AlAsGaSb (space group P3m1), under an applied pressure of 4 GPa
functional: MACE-MPA-0 (machine-learned potential)
atomic volume: 25.0 Å³/atom

C₃MoW₂ (space group P6̄m2)
functional: GGA-PBEsol
density of states within about 0.2 eV of the Fermi energy: 0.171 states/eV per atom

CdS₂Zn (space group P4̄m2), uniaxial [110] strain of +1%
functional: DFT-LDA
atomic volume: 21.3 Å³/atom

BrOV, two-dimensional crystal
functional: r²SCAN+rVV10
calculated bandgap energy: 0.24 eV

HfSSe (space group P3m1), uniaxial [11̄00] strain of +1.5%
functional: PBE+D3(BJ)
remark: without LO-TO splitting
maximum zone-center phonon frequency (no LO-TO splitting): 300 1/cm

antiperovskite Sr3NSb (space group Pm-3m)
functional: GGA-PBE
remark: without LO-TO splitting
maximum zone-center phonon frequency (no LO-TO splitting): 234 1/cm

CdZn3O4 (space group Amm2), +4.5% biaxial strain in the (001) plane
functional: GGA-PBE
lowest q = 0 optical phonon frequency ν_opt (minus sign if imaginary): 56.25 1/cm

La2FeAlO6 (space group P4/mmm)
functional: rev-vdW-DF2
density of states within about 0.2 eV of the Fermi energy: 0.258 states/eV per atom
degree of spin polarisation around EF: -59.63 %
largest local spin magnetic moment μ_spin: 1.998 Bohr magnetons

AlB2-type BaGa2 (space group P6/mmm)
functional: GGA-PBEsol
density of states within about 0.2 eV of the Fermi energy: 0.685 states/eV per atom
average band velocity magnitude at EF: 3.220 10⁵ m/s
Hill shear modulus: 27.53 GPa
Young's modulus (Voigt–Reuss–Hill average): 67.63 GPa
Hill-averaged Poisson ratio: 0.228
polycrystalline P-wave velocity: 3.775 km/s

Ba2Ti2O5S (space group Pmm2)
functional: GGA-PBE
atomic volume: 15.7 Å³/atom

VMn (space group Pm-3m)
functional: GGA-PBE
atomic volume: 11.8 Å³/atom
measured: volume 12.19 Å³/atom (diffraction)

CuO₂Zn (space group P4/mmm)
functional: MACE-MPA-0 (machine-learned potential)
elastic stiffness c44: 65.17 GPa
Hill-averaged Poisson ratio: 0.400
polycrystalline P-wave velocity: 5.857 km/s
polycrystalline transverse sound velocity: 2.391 km/s
θD^el: 375.7 K